Calculated properties

According to DFT (PBEsol), cubic BaFeO<sub>3</sub> in Pm-3m has a V/N of 11.7 Å^3/atom. Measurements on BaFeO3 (R3m) find a volume of 13.08 Å³/atom (293 K, diffraction).
According to N12, the magnesium aluminum telluride MgAl<sub>2</sub>Te<sub>4</sub> in I-4 has a static dielectric constant of 9.3.
At the DFT (PBEsol) level, Cd<sub>3</sub>Zn<sub>2</sub>SeTe<sub>4</sub> in I-4m2 shows a V/N of 30.3 Å^3/atom.
According to r2SCAN meta-GGA, the tungsten sulfide WS<sub>3</sub> in Im-3 has a computed energy band gap of 0.00 eV.
At the mTASK level, AgZnAsO4 in I-4 shows a computed direct gap E<sub>g</sub>,dir of 3.075 eV.
According to HISS, ZrGeSb in P4/nmm (+2% uniaxial strain along [001]) has a computed energy band gap of 0.00 eV.
According to r2SCAN meta-GGA, Ta<sub>2</sub>Pt<sub>3</sub> intermetallic in I4/mmm has a V/N of 16.0 Å^3/atom.
According to DFT (PBEsol), the barium calcium telluride BaCaTe<sub>2</sub> in P6<sub>3</sub>/mmc has a lowest q = 0 optical phonon frequency ν<sub>opt</sub> (minus sign if imaginary) of 46.05 cm-1, a mean phonon thermal conductivity κ<sub>ph</sub> at a temperature of 300 K of 3.146 W/m·K, a lattice thermal conductivity perpendicular to the c axis at room temperature of 2.947 W/m·K, a c-axis lattice thermal conductivity at room temperature of 3.544 W/m·K and an average lattice thermal conductivity of the isotopically pure crystal at room temperature of 3.202 W/m·K.
According to PET-OMat-S (machine-learned potential), SrHfAs<sub>2</sub>O<sub>8</sub> in P-3m1 has a G<sub>VRH</sub> of 33.64 GPa, an E<sub>Hill</sub> of 86.02 GPa, a second-order elastic constant C<sub>11</sub> of 145.0 GPa, a second-order elastic constant C<sub>12</sub> of 76.44 GPa, a second-order elastic constant C<sub>13</sub> of 25.07 GPa and a second-order elastic constant C<sub>33</sub> of 83.75 GPa.
At the SOGGA level, Nb<sub>3</sub>MoRu<sub>2</sub> intermetallic in Cmmm (-0.75% biaxial strain in the (001) plane) shows a near-Fermi-level density of states (DOS, window half-width ≈ 0.2 eV) of 0.719 states/eV per atom, a strain energy per atom of 2.549 meV per atom and a mean in-plane stress σ<sub>∥</sub> (positive = tensile) of -2.991 GPa.
According to PBEsol+SOC, the cobalt aluminum indium germanide Co<sub>4</sub>AlIn<sub>2</sub>Ge in Pmmm has a magnetic moment per atom of 0.24 μB per atom.
According to r2SCAN+D3(BJ)-ATM, Zr5Si in R32 has a near-Fermi-level density of states (DOS, window half-width ≈ 0.2 eV) of 0.833 states/eV per atom.
At the TPSS level, CuInSiTe<sub>4</sub> in I-4 shows a V/N of 31.9 Å^3/atom.
According to PET-MAD-S 1.6 (machine-learned potential), BaCa3Sn8 in R32 has a lowest q = 0 optical phonon frequency ν<sub>opt</sub> (minus sign if imaginary) of -69.17 cm-1.
According to HSE06 hybrid DFT, the silver indium sulfide AgInS<sub>2</sub> in P3m1 (remark: doubtful: it includes the strain energy of another functional's geometry) has a formation enthalpy of -0.48 eV per atom.
At the HSE06 hybrid DFT level, Na2ThP2 in P-3m1 shows a computed energy band gap of 1.98 eV.